First-principles data

AsPN2Cl4 in Cm, monoclinic (+1.5% axial strain in the [010] direction) was studied in PBE+D3(BJ), where its mean atomic volume equals 24.2 Å3/atom. Within r2SCAN meta-GGA, TiTaSi2 in Pmm2, orthorhombic is found to have a DOS near E_F (about ±0.2 eV) of 0.507 states/eV per atom. Sr2RuNbO6 in C2/m (+0.8% biaxial strain in the (001) plane) was studied in DFT (PBEsol), where its mean atomic volume equals 12.5 Å3/atom. Within revPBE, CrWN2 in Pmm2, orthorhombic (-1% axial strain in the [010] direction) is found to have a DOS near E_F (about ±0.2 eV) of 0.612 states/eV per atom and a ⟨v_F⟩ of 3.404 10⁵ m/s. Within DFT (PBE), HfTiSi4 in Amm2 (+2% uniaxial strain along [100]) is found to have a DOS near E_F (about ±0.2 eV) of 0.241 states/eV per atom. InGaO3 in R3, rhombohedral (R3 ordering, 88% unlike pairs) was studied in SevenNet-l3i5+D3(BJ) (machine-learned potential), where its ΔE vs. R-3 order equals 18.64 meV atom⁻¹. NbW3 in Cmmm, orthorhombic (under biaxial strain of +3% in the (001) plane) was studied in DFT (PBEsol), where its lattice constant a equals 3.269 Å, its lattice constant b equals 4.624 Å, its c lattice constant equals 8.780 Å, its crystallographic density D_x equals 16.12 g/cm^3, its nearest-neighbor distance averaged over all atoms equals 2.718 Å and its smallest first-neighbour distance of niobium equals 2.774 Å. Cd3ZnTe2Se2 in Pm was studied in DFT (PBEsol), where its mean atomic volume equals 29.6 Å3/atom. Within MACE-MPA-0 (machine-learned potential), InScN2 in P3m1, trigonal is found to have a lowest zone-center optical phonon frequency (negative if imaginary) of 45.47 1/cm. VWO5 in I4mm, tetragonal was studied in DFT (PBE), where its electronic DOS g(E_F) equals 0.335 states/eV per atom, its spin polarization near the Fermi level equals 9.60 % and its maximum local spin moment equals 0.211 μ_B. Hf2TiSnO8 in P-42m, tetragonal was studied in HSE03, where its calculated smallest valence-to-conduction band gap at the same k-point equals 4.571 eV. Within DFT (PBEsol), Fe3Co3PtNi5 in Pm, monoclinic (-2.4% axial strain in the [001] direction) is found to have a maximum first-shell bond length around cobalt of 2.606 Å and an average transverse strain of 0.888 %. Within MACE-MPA-0 (machine-learned potential), Ba2YZn4O8 in Cmmm, orthorhombic is found to have a lowest zone-center optical phonon frequency (negative if imaginary) of -123.4 1/cm. VFeSb in F-43m, cubic was studied in DFT (PBE) (remark: without LO-TO splitting), where its highest optical phonon frequency at Γ equals 270 1/cm. Within DFT (PBEsol), Co4Cu in Cm, monoclinic is found to have a mean atomic volume of 10.5 Å3/atom. In4Se3S in P-3m1, trigonal (P-3m1 ordering, 17% unlike pairs) was studied in PBEsol+D3 (remark: doubtful: it includes the strain energy of another functional's geometry), where its formation energy from the elements equals -0.51 eV/atom. Within HSE03, indium arsenide is found to have a calculated energy band gap of 0.00 eV. As measured, InAs (F-43m) has a band gap of 0.36 eV (sphalerite, at Γ). CsLaS2 in R-3m (+2% biaxial strain in the (0001) plane) was studied in PET-OMAD-S (machine-learned potential) (remark: without LO-TO splitting), where its highest optical phonon frequency at Γ equals 207 1/cm. 3R-gallium selenide (under biaxial strain of +1% in the (0001) plane) was studied in PBE+D3(BJ), where its mean atomic volume equals 24.7 Å3/atom. Experimentally, unstrained GaSe (P63/mmc) has a volume of 24.13 Å³/atom (diffraction). Within SevenNet-l3i5 (machine-learned potential), HfMoN2 in P-3m1, trigonal (under biaxial strain of -1.6% in the (11-20) plane) is found to have a ΔE vs. the undeformed cell of 8.432 meV atom⁻¹ and an average in-plane stress (σ_xx + σ_yy)/2 (tensile > 0) of -7.402 GPa. Within PBE+D3(BJ), SnCuO2 in P4mm, tetragonal (remark: doubtful) is found to have a DOS near E_F (about ±0.2 eV) of 0.387 states/eV per atom. Within rVV10, SnHgSeTe in Pm, monoclinic (+1.6% (100) biaxial strain, out-of-plane dimension fixed) is found to have a ΔE vs. the undeformed cell of 3.719 meV atom⁻¹ and an average in-plane stress (σ_xx + σ_yy)/2 (tensile > 0) of 1.202 GPa. Within DFT (PBE), Ta2GeSi3 in Amm2 is found to have a DOS near E_F (about ±0.2 eV) of 0.283 states/eV per atom. SICl in R-3, rhombohedral was studied in RPBE+D3 (remark: doubtful), where its reciprocal of the direction-averaged inverse hole effective mass equals 1.074 m0. Within r2SCAN+D3(BJ), Sn4Se5S3 in Cm, monoclinic (+1% axial strain in the [100] direction) is found to have a CBM effective mass of 0.37 m0. GeZr2O6 in C222, orthorhombic was studied in HSE06@PBE, where its calculated smallest valence-to-conduction band gap at the same k-point equals 6.346 eV. Within DFT-LDA, Co2NiGaN in P4/mmm, tetragonal is found to have a DOS near E_F (about ±0.2 eV) of 0.751 states/eV per atom, a spin polarization near the Fermi level of -12.62 % and a maximum local spin moment of 0.574 μ_B. Within SevenNet-l3i5 (machine-learned potential), lanthanum aluminate in Imma, orthorhombic (at 9 GPa) is found to have an enthalpy difference with respect to the Pm-3m structure of -3.41 meV atom⁻¹. lutetium tantalate in P-4m2, tetragonal was studied in r2SCAN meta-GGA, where its formation energy from the elements equals -3.45 eV/atom. NbW2Mo in P2/m, monoclinic (+2% (001) biaxial strain, out-of-plane dimension fixed) was studied in r2SCAN meta-GGA, where its DOS near E_F (about ±0.2 eV) equals 0.392 states/eV per atom, its ⟨v_F⟩ equals 7.554 10⁵ m/s, its ΔE vs. the undeformed cell equals 22.90 meV atom⁻¹ and its average in-plane stress (σ_xx + σ_yy)/2 (tensile > 0) equals 11.10 GPa. Within DFT (PBE), In4SbAlAs5P in Cm, monoclinic is found to have a mean atomic volume of 28.6 Å3/atom. beta-cobalt aluminide (+1.5% axial strain in the [001] direction) was studied in PET-MAD-S 1.6 (machine-learned potential), where its ΔE vs. the undeformed cell equals 2.050 meV atom⁻¹ and its axial stress under uniaxial loading (tensile positive) equals 3.882 GPa.